Calculations on tetragonal C₂N₂Se₂Zn (P4₁2₁2) with r2SCAN (remark: without LO-TO splitting) yield a top zone-centre optical mode of 2204 1/cm.
With r2SCAN, we obtain for orthorhombic H₂Ta (Pnma) a formation enthalpy of -0.1 eV/atom.
With r2SCAN, we obtain for rhombohedral O₇V₂Zr (R3̄) (remark: without LO-TO splitting) a top zone-centre optical mode of 1018 1/cm. In the lab, O7V2Zr (Pa-3) shows a highest zone-centre phonon of 1023 cm⁻¹ (powder, 295 K, Raman).
Calculations on tetragonal AuBaIn₃ (I4mm) with r2SCAN yield a highest zone-centre vibrational wavenumber excluding the longitudinal-optical (LO) shift of 148 1/cm, a frequency of the lowest-lying optical mode of 46 1/cm and a vibrational frequency of barium moving in phase with its own copies of 76 1/cm.
Calculations on trigonal Ge₂O₆Sn (P312) with HSE06 yield a net magnetization of 0.0 μB/atom.
With r2SCAN, we obtain for Ni3Pb2S2 (R-3m) a root-mean-square Fermi speed ⟨v_F²⟩^(1/2) of 2.35 10⁵ m/s and a ratio of the second-smallest to the smallest plasma frequency of 1.1.
With PBE, we obtain for rhombohedral BiCuTe₃ (R3m) a formation enthalpy of 0.0 eV/atom.
With r2SCAN, we obtain for Li2PdCl4 (C2/m) an optical dielectric constant of 3.49, a frequency of the lowest-lying optic mode at the zone centre of -134 1/cm and a max. Gamma-point phonon frequency (incl. LO/TO splitting) of 373 1/cm.
Calculations on orthorhombic Na₂S₃Si (Cmc2₁) with HSE06 yield a computed VBM–CBM gap of 4.2 eV.
With r2SCAN+rVV10, we obtain for orthorhombic Ag₂GeS₃ (Cmc2₁) a density of 4.85 g/cm3 and a cohesive energy of the solid of 3.55 eV/atom. When Ag2GeS3 (Cmc21) is measured, the density is 4.828 g/cm³ (orthorhombic, calculated from lattice parameters, X-ray).
Calculations on Lu5Re2C7 (Cmmm) with r2SCAN yield a mean atomic volume of 13 Å3/atom.
Calculations on Na2CeSe3 (Cmmm) with r2SCAN+rVV10 yield a frequency of the lowest-lying optic mode at the zone centre of 73 1/cm and a max. Gamma-point phonon frequency (incl. LO/TO splitting) of 234 1/cm.
Calculations on orthorhombic Ca₅Sb₆Ti₂ (Pbam) with r2SCAN yield a mean atomic volume of 30 Å3/atom.
With r2SCAN+rVV10, we obtain for orthorhombic BiCdIO₂ (Cmc2₁) a frequency of the lowest-lying optic mode at the zone centre of 60 1/cm, a max. Gamma-point phonon frequency (incl. LO/TO splitting) of 579 1/cm and a minimum principal static dielectric constant εs,min of 9.81.
Calculations on orthorhombic Au₂CdRb₂ (Immm) with r2SCAN yield a lowest principal resistivity ρ_min at room temperature (phonon scattering only) of 12.24 μΩ-cm, a ratio of the largest to the smallest principal resistivity of 4.92, a r2SCAN electron-phonon resistivity at 77 K in the Ziman approximation of 4.41 μΩ-cm, a temperature coefficient of resistivity (TCR) due to electron-phonon scattering at room temperature, calculated with r2SCAN of 0.34 % per K, a Drude mean free time of electrons at room temperature from the r2SCAN functional of 11.5 fs and an unscreened plasma frequency ωp from the r²SCAN functional of 4.77 eV.
Calculations on trigonal LiN₃Ti₂ (P3̄m1) with r2SCAN+D4 yield a formation enthalpy of -1.7 eV/atom.
With HSE06, we obtain for tetragonal As₄Mn₂SiTh (I4̄2m) a computed VBM–CBM gap of 0.5 eV.
With r2SCAN, we obtain for tetragonal Mg₂Zn (I4/mmm) a density of 3.29 g/cm3, a formation energy with respect to competing phases of 41 meV atom⁻¹, a cohesive energy of the solid of 1.67 eV/atom and a D(EF) of 0.30 per eV per atom.
Calculations on LiRhS2 (R-3m) (temperature: 300, bands: hse06, carriers: holes, doping: 19) with phonons at Γ and the response to a field (r2SCAN) yield a static permittivity entered in the AMSET transport calculation of 28.9 and an effective polar optical phonon energy of 35 meV.
Calculations on CLYC (Cl₆Cs₂LiY) with HSE06 yield a computed min. direct gap of 6.33 eV. As measured, Cl6Cs2LiY (Fm-3m) has a band gap of 7.5 eV (estimate from optical spectroscopy).
With r2SCAN, we obtain for monoclinic N₃Na (C2/m) a density of 1.93 g/cm3 and a cohesive energy of the solid of 3.99 eV/atom. Experimentally, N3Na (hexagonal, R-3m) has a density of 1.846 g/cm³ (293 K).
Calculations on orthorhombic In₄PbSr₃ (Cmcm) with r2SCAN+rVV10 yield a current spin polarization P (majority minus minority) of 0.0 %, a root-mean-square Fermi speed ⟨v_F²⟩^(1/2) of 4.77 10⁵ m/s, a ħω_p (minimum over directions) of 1.34 eV, a resistivity–MFP product of 76.8 10⁻¹⁶ Ω m², a ρλ figure of merit along the optimum axis of 51.2 10⁻¹⁶ Ω m² and a resistivity × electron MFP, worst axis of 138.8 10⁻¹⁶ Ω m².
With HSE06, we obtain for tetragonal ClOY a formation enthalpy of -3.2 eV/atom. As measured, it has a formation enthalpy of -1005 kJ/mol (powder, 298 K, solution calorimetry in 4 N HCl).
With r2SCAN+rVV10, averaged at 300 K, we obtain for BaAg2GeSe4 (I222) a mean hole effective mass mh* of 0.38 m₀.